Calculated properties

With vdW-DF2, we obtain for LaNi2P2 (space group I4/mmm) (pressure: 6 GPa) an atomic volume of 16 Å³/atom. Measurements on LaNi2P2 (I4/mmm) at ambient pressure find a volume of 15.47 Å³/atom (diffraction).

With LDA, we obtain for ZrPtGa (space group P6_3/mmc) an atomic volume of 16 Å³/atom.

Calculations on AgIr2Cu (space group P4/mmm) with HSEsol yield an atomic volume of 14 Å³/atom.

With vdW-DF-C09, we obtain for MgHfGa2 (space group P4/mmm) an atomic volume of 18 Å³/atom.

With PBEsol, we obtain for Na2LaBiTeS3 (space group Pm) an atomic volume of 26 Å³/atom.

With SevenNet-l3i5+D3(BJ) (machine-learned potential), we obtain for NO2 (space group P-1) (pressure: 4 GPa) an atomic volume of 11 Å³/atom. Measurements on NO2 (P21/c) at ambient pressure find a volume of 13.54 Å³/atom (228 K, diffraction).

Calculations on Hf2C (space group P-31m) with PBEsol yield an atomic volume of 16 Å³/atom.

Calculations on Pt3In (space group R-3m) with r2SCAN yield an atomic volume of 16 Å³/atom. In experiments on Pt3In (Pm-3m), the volume is 15.86 Å³/atom (diffraction).

With PBEsol, we obtain for chalcopyrite GaAlN2 (under biaxial strain of -2.25% in the (001) plane) an atomic volume of 11 Å³/atom.

Calculations on Pb3SnSe4 (space group R-3m) with SOGGA11 yield an atomic volume of 28 Å³/atom.

Calculations on TiSi2C3 (space group P3m1) with PBEsol yield an atomic volume of 11 Å³/atom.

Calculations on Sc2Te3 (space group R-3) with PBEsol yield an atomic volume of 29 Å³/atom. Experiment gives Sc2Te3 (Fddd) a volume of 29.41 Å³/atom (298 K, diffraction).

Calculations on Ag6As2O6SeS (space group R3) with AM05 yield an atomic volume of 18 Å³/atom.

Calculations on PdNi2AgSn2 (space group Cmmm) (under biaxial strain of +1.6% in the (100) plane) with HSE12s yield an atomic volume of 18 Å³/atom.

With PET-OMat-S (machine-learned potential), we obtain for Al3Ge (space group Fm-3m) an atomic volume of 18 Å³/atom.

With MACE-MPA-0 (machine-learned potential), we obtain for ZrScAu2 (space group P4mm) an atomic volume of 20 Å³/atom.

With r2SCAN, we obtain for YScIn2N4 (space group R3m) an atomic volume of 13 Å³/atom.

Calculations on CuMn2InTe4 (space group I-42m) with r²SCAN+rVV10 yield an atomic volume of 30 Å³/atom.

With r²SCAN+rVV10, we obtain for Na2PdS2 (space group Cmc2_1) an atomic volume of 20 Å³/atom.

Calculations on Ta3Mo5 (space group C2) with PBEsol yield an atomic volume of 16 Å³/atom.

With AM05, we obtain for Sr3ZnO4 (space group Cmmm) an atomic volume of 15 Å³/atom.

With HSE06, we obtain for Ba2Cu (space group I4/mmm) an atomic volume of 42 Å³/atom.

With OFR2, we obtain for Ag2CdI4 (space group I-42m) (under biaxial strain of -1.2% in the (100) plane) an atomic volume of 36 Å³/atom.

With PET-OMAD-S (machine-learned potential), we obtain for Pt2SSe (space group P-4m2) (-3% uniaxial deformation along [110]) an atomic volume of 20 Å³/atom.

Calculations on Au2PdCuIn2 (space group C2) with MACE-MPA-0 (machine-learned potential) yield an atomic volume of 18 Å³/atom.

Calculations on Sc2AlGaN4 (space group C2/m) with HSE06 yield an atomic volume of 10 Å³/atom.

Calculations on Sr2N2F (space group C2/c) with r2SCAN (remark: doubtful: two programs disagree under PBEsol) yield an atomic volume of 18 Å³/atom.

With r²SCAN+rVV10, we obtain for CuNiBi2In8 (space group I4/mmm) an atomic volume of 25 Å³/atom.

With HSEsol, we obtain for Tl3BiTe4 (space group I4/mmm) an atomic volume of 32 Å³/atom.

Calculations on Mg3CuZn2 (space group P4/mmm) with r²SCAN+D3(BJ)+SOC yield an atomic volume of 16 Å³/atom.

With PET-OMat-S (machine-learned potential), we obtain for LaYHgZn (space group F-43m) an atomic volume of 27 Å³/atom.

With PBEsol, we obtain for LaAu2Zn2B (space group P4/mmm) an atomic volume of 18 Å³/atom.